Computed values

GGA-PBEsol run on Al2B3P4Sb in No. 160 finished: atomic volume = 16.2 Å3/atom
GGA-PBEsol run on CsRbAgCl7 in No. 119 finished: atomic volume = 29.2 Å3/atom
SevenNet-0+D3(BJ) (machine-learned potential) run on YTeH in No. 187, uniaxial [0001] strain of -3.6% finished: atomic volume = 18.3 Å3/atom
r²SCAN run on Al4BN5 in No. 160 finished: atomic volume = 9.6 Å3/atom
r²SCAN run on In2GaBi3 in I-4m2 finished: atomic volume = 36.4 Å3/atom
r²SCAN run on K2ThSnS4 in No. 10 finished: atomic volume = 28.1 Å3/atom
HSE12s run on Ag4Cu in No. 69 finished: atomic volume = 16.8 Å3/atom
HSE06 run on InGaAl2Sb2As2 in No. 8, uniaxial [010] strain of +2.4% finished: atomic volume = 27.5 Å3/atom
PET-MAD-S 1.6 (machine-learned potential) run on LaTi2PdRh in No. 42 finished: atomic volume = 20.4 Å3/atom
GGA-PBEsol run on K3RbCdAs2 in No. 160 finished: atomic volume = 38.5 Å3/atom
MACE-MPA-0 (machine-learned potential) run on Al4SbPBi2 in No. 82 finished: atomic volume = 28.6 Å3/atom
HSE06 run on Na2TiTeO6 in No. 148 finished: atomic volume = 10.9 Å3/atom
PET-MAD-S 1.6 (machine-learned potential) run on PtAg in No. 194 finished: atomic volume = 16.2 Å3/atom
r²SCAN run on YGa3O6 in No. 146 finished: atomic volume = 10.7 Å3/atom
HSE06 run on Na2TlPS4 in I-42m finished: atomic volume = 25.3 Å3/atom
GGA-PBEsol run on CdIn2SnAs4 in No. 121 finished: atomic volume = 28.1 Å3/atom
LAK run on L10 NiFe in P4/mmm, +1.5% biaxial strain in the (110) plane finished: atomic volume = 12.0 Å3/atom [measured: unstrained NiFe (P4/mmm): volume 11.49 Å³/atom (diffraction)]
PET-OMAD-S (machine-learned potential) run on BeMg3S4 in No. 121 finished: atomic volume = 20.1 Å3/atom
SCAN+rVV10 run on SiSn in No. 44, uniaxial [001] strain of -1.5% finished: atomic volume = 28.0 Å3/atom
r²SCAN run on In6PSb5 in No. 21, under 1.5 GPa finished: atomic volume = 32.5 Å3/atom
r2SCAN+rVV10 run on Ga4Sb3P in No. 215 finished: atomic volume = 26.2 Å3/atom
HSE12s run on Sr2Mg5Ga3 in No. 38 finished: atomic volume = 25.9 Å3/atom
r²SCAN run on Rb2MgI3Cl in No. 71 finished: atomic volume = 38.9 Å3/atom
optB86b-vdW run on A15 V3Al, uniaxial [110] strain of +1.5% finished: atomic volume = 13.6 Å3/atom
r²SCAN run on TaRuAl in No. 189 finished: atomic volume = 15.5 Å3/atom
PET-OMat-S (machine-learned potential) run on BaCaPd in P21/m finished: atomic volume = 38.3 Å3/atom
PET-MAD-S 1.6 (machine-learned potential) run on SiGe in No. 186 finished: atomic volume = 21.4 Å3/atom
TM run on Ti3Pt2Ga in No. 123 finished: atomic volume = 15.1 Å3/atom
HSE06 run on YZrCu2 in No. 38 finished: atomic volume = 19.6 Å3/atom
SevenNet-0 (machine-learned potential) run on Mg2AuCu3 in No. 166 finished: atomic volume = 15.6 Å3/atom
r²SCAN run on HfAu4Zn in No. 65 finished: atomic volume = 17.5 Å3/atom
PET-OMat-S (machine-learned potential) run on zinc-blende CdS in F-43m finished: atomic volume = 26.1 Å3/atom [measured: volume 24.81 Å³/atom (diffraction)]